In2SnSe (Pmn21, No. 31); DFT-PBEsol; mean atomic volume: 32.2 Å3/atom
Cs2GeClBr3 (Immm, No. 71); DFT (r2SCAN); mean atomic volume: 37.6 Å3/atom
hcp Cu; hybrid DFT (HSE06); mean atomic volume: 12.0 Å3/atom [experiment: Cu (Fm-3m): volume 11.60 Å³/atom (diffraction)]
Pb3Zn4Se7 (Cm, No. 8); PBE0; mean atomic volume: 28.9 Å3/atom
Ga5Al2As3Sb4 (R3m, No. 160); PET-OMAD-S (machine-learned potential); mean atomic volume: 26.2 Å3/atom
Sr3SnSe (Pm-3m, No. 221); HSE12s; mean atomic volume: 38.9 Å3/atom
Ta3Ag2 (I4/mmm, No. 139); MACE-MPA-0 (machine-learned potential); mean atomic volume: 17.9 Å3/atom
SrPdSb2O6 (R3, No. 146); DFT (LDA); mean atomic volume: 13.9 Å3/atom
TiRu2RhAl2 (P4mm, No. 99); DFT (r2SCAN); mean atomic volume: 13.7 Å3/atom
SrCaLa4O8 (Amm2, No. 38); DFT-PBEsol; mean atomic volume: 16.6 Å3/atom
SnSi5CGe5 (P3m1, No. 156); DFT (r2SCAN); mean atomic volume: 20.5 Å3/atom
IrPtSi2 (Pmc21); rVV10; mean atomic volume: 15.4 Å3/atom
CaB2F8 (P-3m1); DFT (LDA); mean atomic volume: 10.5 Å3/atom [experiment: CaB2F8 (Pbca): volume 12.56 Å³/atom (diffraction)]
Ni2ZrSnO6 (R3), spins alternating (0001) planes; DFT (r2SCAN); mean atomic volume: 11.2 Å3/atom
TiPd5Si (P4/mmm, No. 123); DFT-PBEsol; mean atomic volume: 14.7 Å3/atom
Pb2CdSn2S5 (R-3m, No. 166); DFT (LDA); mean atomic volume: 23.3 Å3/atom
HgPbSSe (P2/m, No. 10), 4.5 GPa; PET-MAD-S 1.6 (machine-learned potential); mean atomic volume: 23.6 Å3/atom
LaMnPdSb2 (P4/nmm, No. 129); SevenNet-0 (machine-learned potential); mean atomic volume: 23.5 Å3/atom
černýite (Cu2CdSnS4), +0.5% uniaxial deformation along [100]; DFT-PBEsol; mean atomic volume: 20.8 Å3/atom
Mo3Ru4Co (Cmm2, No. 35); DFT (r2SCAN); mean atomic volume: 14.0 Å3/atom
SbPbF7 (P-1, No. 2), 4 GPa; r2SCAN+rVV10; mean atomic volume: 12.5 Å3/atom
MnPtGa2 (P4/mmm, No. 123); WC (remark: not the ground state); mean atomic volume: 13.9 Å3/atom
NaCuIn2Se4 (Ama2, No. 40); DFT-PBEsol; mean atomic volume: 27.0 Å3/atom
NbRh4Al (F-43m); PET-OMat-S (machine-learned potential); mean atomic volume: 15.5 Å3/atom